Computed values

crystal  space group  system  method  remark  result  experiment
Cu4As  I4/m  (110) surface, 12.3 Å film  r2SCAN  -  vacuum work function 4.03 eV  -
Ba5P4  Cmce  -  r2SCAN  -  mean atomic volume 32.9 A^3/atom  Ba5P4 (Pnma): volume = 32.10 Å³/atom (diffraction)
In2AlP3  Cm  (010) face, d_slab = 18.3 Å  HSE12  -  ionization potential (IP) 5.93 eV  -
Sc6In2N  Fm-3m  neutral interstitial hydrogen, 36-atom supercell  HSE06  -  electronic density of states near the Fermi level (within about 0.4 eV) 0.741 states/eV per atom  -
ilmenite NiTiO3  -  titanium-site gold, 1 in every 8 substituted  SCAN0  doubtful: the run may have ended in a false, metastable or unconverged electronic or spin state  calculated largest E_g near the Fermi energy 1.367 eV; calculated HOMO-LUMO energy gap ΔE_HL 0.000 eV  -
Li2Ba2SbBi  P-6m2  -  HSE06  -  calculated min. direct gap 1.307 eV; harmonic mean of the directional hole effective masses 0.215 m_e  -
Cr5NiS8  P-1  -  PBEsol  not the ground state  cell parameter a 6.196 Å; lattice constant b 6.317 Å; unit-cell parameter c 6.724 Å; ρ 4.612 g/cc; mean distance to the closest neighbouring atom 2.319 Å; minimum distance between any two atoms 2.293 Å  -
Sr2SiS4  Ama2  neutral sulfur vacancy (3-fold site), 28-atom supercell  HSE06  -  mean outward NN displacement Δr around the defect -0.211 Å; maximum host-atom displacement 0.375 Å  -
Pb6Se5Te  P-3m1  lead-site sodium (site 1 of 3), 1 in every 18 substituted  HSE06  -  calculated largest E_g near the Fermi energy 1.008 eV; calculated HOMO-LUMO energy gap ΔE_HL 0.000 eV  -
Sc3RuAg2  P4/mmm  -  PBEsol  -  electronic density of states near the Fermi level (within about 0.2 eV) 0.738 states/eV per atom; VRH shear modulus G 44.81 GPa; Young's modulus (Voigt–Reuss–Hill average) 118.0 GPa; stiffness matrix element C11 181.8 GPa; stiffness matrix element C12 70.26 GPa; stiffness matrix element C13 83.54 GPa  -
YPt2Pd3  R-3m  -  PET-OMAD-S (machine-learned potential)  without LO-TO splitting  top zone-centre optical mode 217 1/cm  -
InGaAl3P5  Imm2  (100) face, d_slab = 3.9 Å  HSE06  -  EA 3.49 eV  -
cubic perovskite BaNbO3  Pm-3m  niobium-site zinc, 1 in every 8 substituted  HSE06  -  substitution energy 1.17 eV  -
MnFe  P-6m2  Mo substituting for Fe, 1 in 18  r2SCAN+rVV10  -  substitution energy 0.34 eV  -
Au4Ga3Sb3  P3m1  Zn substituting for Au (site 3 of 4), 1 in 12  r2SCAN  -  electronic density of states near the Fermi level (within about 0.4 eV) 0.344 states/eV per atom  -
Au3Sb2  -  (0001) film, thickness ≈ 8 Å, Pt substituted for the outermost Au  r2SCAN  -  vacuum work function 4.61 eV  -
Mg2Cd2HgS5  Cm  (010) face, d_slab = 4.1 Å  r2SCAN  -  specific surface energy 0.43 J/m^2  -
Sn3SiSe6O2  C222  -  SCAN+rVV10  -  electronic density of states near the Fermi level (within about 0.4 eV) 0.221 states/eV per atom  -
NbNi2Te2Se  P21/m  -  MACE-MPA-0 (machine-learned potential)  doubtful: it includes the strain energy of another functional's geometry  E_form -0.41 eV per atom  -
Sn2Si5  C2/m  P substituting for Si (site 2 of 5), 1 in 30  r2SCAN  doubtful  net μ_spin per cell 0.250 Bohr magnetons; maximum site-projected spin moment 0.025 Bohr magnetons  -
ZrNbSi2As2  P4mm  zirconium-site titanium, 1 in every 4 substituted  r2SCAN  -  cell parameter a 3.536 Å; unit-cell parameter c 8.082 Å; ⟨d⟩ from the doped site to its 9 NNs 2.722 Å; atomic volume change ΔΩ/Ω_0 -1.630 %  -
Sc2CrIr5B2  P4/mbm  -  PBEsol  -  electronic density of states near the Fermi level (within about 0.4 eV) 0.506 states/eV per atom; spin polarization near E_F 59.77 %; maximum site-projected spin moment 2.299 Bohr magnetons  -
PtCo3Ge4  Pm  -  PET-OMat-S (machine-learned potential)  -  E_form -0.28 eV per atom  -
LaYFe2CGe2  Cm  -  r2SCAN  -  cell parameter a 10.88 Å; lattice constant b 4.031 Å; unit-cell parameter c 7.012 Å  -
AgCuAl6  Fm-3m  Mn substituting for Cu, 1 in 4  WC  doubtful  spin polarization near E_F -2.95 %  -
VMoPd  P4/nmm  -  PBEsol  -  mean atomic volume 14.3 A^3/atom  -
Y4Ga3Al  Pmm2  neutral interstitial xenon, 32-atom supercell  r2SCAN  -  maximum host-atom displacement 0.377 Å  -
Ba6Os2N6O  R-3  -  EV93  -  electronic density of states near the Fermi level (within about 0.4 eV) 0.366 states/eV per atom; spin polarization near E_F 52.43 %; maximum site-projected spin moment 0.680 Bohr magnetons  -
SrTiO3  R-3c  strontium-site lanthanum, 1 in every 8 substituted  LDA  doubtful: it includes the strain energy of another functional's geometry  substitution energy -1.21 eV  -
Nb2CSb  R-3m  (11-20) face, d_slab = 11.4 Å  PBEsol  -  electronic density of states near the Fermi level (within about 0.2 eV) 0.741 states/eV per atom  -
ScSe2  P-1  -  r2SCAN  -  harmonic mean of the directional hole effective masses 0.451 m_e  -
Ba2PtPdGa6  R-3m  Cd substituting for Ga, 1 in 18  HSE06  -  electronic density of states near the Fermi level (within about 0.4 eV) 0.237 states/eV per atom  -